According to GGA-PBEsol, K2S2O5 in P2_1/m (-1.5% biaxial strain in the (001) plane) (remark: without LO-TO splitting) has an ω_max(Γ) of 1157 cm^-1.
At the r²SCAN level, Rb2CuBi in Cmcm shows a ΔE_f of -0.3 eV per atom.
According to PBEsol+U, Zr2N2O in I4/mmm (remark: doubtful) has a directionally averaged hole effective mass (harmonic mean) of 0.734 m_e.
According to rVV10, ZrSeS in P2/m has a ΔE_f of -1.5 eV per atom.
At the r2SCAN+rVV10 level, Sn2STe3 in P-3m1 shows a ΔE_f of -0.1 eV per atom.
According to LAK, CoRh4Al5 in P4/m has an electronic density of states near the Fermi level (within about 0.2 eV) of 0.267 states/eV per atom.
At the HSE03 level, MgTaIr2 in P4/mmm shows an electronic density of states near the Fermi level (within about 0.2 eV) of 0.451 states/eV per atom and a mean magnitude of the group velocity on the Fermi surface of 6.753 10⁵ m/s.
According to PET-OMat-S (machine-learned potential), Be3CdZn2Se6 in P3m1 has an elastic constant C44 of 24.45 GPa, a Hill-averaged Poisson ratio of 0.286, a polycrystalline longitudinal sound velocity of 4.549 km/s, a polycrystalline shear wave velocity of 2.492 km/s and a Debye temperature (elastic) of 298.1 K.
According to HSE, CoAlRuCu in I4/mmm has an electronic density of states near the Fermi level (within about 0.4 eV) of 0.339 states/eV per atom, a spin polarization near E_F of 8.11 %, a largest normal-mode wavenumber at the simulation cell's Brillouin-zone center of 332.3 cm^-1 and a largest atomic spin magnetic moment of 1.988 μB.
According to PET-MAD-S 1.6 (machine-learned potential), CsRbGeCl4 in I4mm (-1% uniaxial strain along [110]) has a V/N of 33 Å^3/atom.
According to MS0, CaLa2InS in P4/mmm has a ΔE_f of -1.0 eV per atom.
At the r²SCAN level, CuCd2GaSe4 in I-4 (-3.6% biaxial strain in the (110) plane) shows an energy difference ΔE with respect to the unstrained lattice of 19.41 meV per atom and a mean biaxial stress (tension positive) of -3.434 GPa.
According to PET-OMat-S (machine-learned potential), Mg3Au4Sn in Im-3m has a ΔE_f of -0.5 eV per atom.
At the PET-OMat-S (machine-learned potential) level, Pb2CdSnTe4 in R-3m (remark: without LO-TO splitting) shows an ω_max(Γ) of 122 cm^-1.
In experiments on Cu3Pt (Pm-3m), the formation enthalpy is -43.2 kJ/mol. According to GGA-PBEsol, Cu3Au-type Cu3Pt has a ΔE_f of -0.1 eV per atom.
According to HSE03, CsIn5Bi2 in P3m1 (remark: doubtful) has an electronic density of states near the Fermi level (within about 0.2 eV) of 0.485 states/eV per atom.
According to SevenNet-0 (machine-learned potential), ordered In0.5Ga0.5As0.25Sb0.75 in Pmm2 (+2% biaxial strain in the (100) plane) has a wavenumber of the lowest-lying optical phonon at the Brillouin zone centre (negative if imaginary) of 39.33 cm^-1.
At the r²SCAN level, RbKAuBi in P2_1/m (remark: doubtful) shows an average ε_∞ of 7.608 and an isotropically averaged refractive index n(λ → ∞) of 2.758.
At the HSE12s level, PNO in Cc (+3% biaxial strain in the (001) plane) shows a calculated bandgap of 6.8 eV.
At the LDA level, B2 ruthenium aluminide in Pm-3m (+1.5% biaxial strain in the (110) plane, other dimensions held) (remark: without LO-TO splitting) shows an ω_max(Γ) of 317 cm^-1.
At the HSE level, ordered Mg0.8Hg0.2Se0.2Te0.8 in Imm2 shows a largest normal-mode wavenumber at the simulation cell's Brillouin-zone center of 282.4 cm^-1.
According to GGA-PBEsol, WPd4 in I4/mmm has a wavenumber of the lowest-lying optical phonon at the Brillouin zone centre (negative if imaginary) of 81.43 cm^-1.
According to LDA, Zr2VAl3 in R-3m has a magnetization M of 0.0 μ_B/atom.
According to GGA-PBEsol, Sb2ZrO5 in Cmc2_1 has an average electron effective mass of 0.68 m_e.